Simulation summary

According to DFT-r2SCAN, the W$_{4}$As(001) surface (P4/nmm) has a vacuum work function of 4.41 eV.
According to DFT-r2SCAN, VO(AsO4) (Cc) has a bulk elastic modulus of 53 GPa.
According to DFT-HSE06, LaThGeSi3 (Imm2) has a computed E$_{g}$ of 0.00 eV.
According to DFT-r2SCAN, AgCu$_{3}$O$_{4}$ (P2/m) has a formation energy of -0.62 eV atom⁻¹.
According to r2SCAN+rVV10, Sb$_{2}$TeSe$_{2}$ (Pnma) has a V/N of 29.4 Å^3/atom. Measurements on Sb2TeSe2 (R3m) find a volume of 28.79 Å³/atom (diffraction).
At the DFT-r2SCAN level, Li3InV2O8 (P4332) shows a modulus of rigidity of 46 GPa and an E-modulus of 119 GPa.
At the DFT-r2SCAN level, Ti$_{3}$Au$_{3}$C$_{2}$ (R$\bar{3}$m) shows a modulus of rigidity of 73 GPa and an E-modulus of 193 GPa.
According to DFT-r2SCAN, CsBaHfTaO$_{6}$ (Cmcm) has a volumetric mass density of 7.73 g/cm3, an energy above the convex hull of competing phases of 42 meV atom⁻¹ and a cohesive energy of the solid of 6.62 eV atom⁻¹.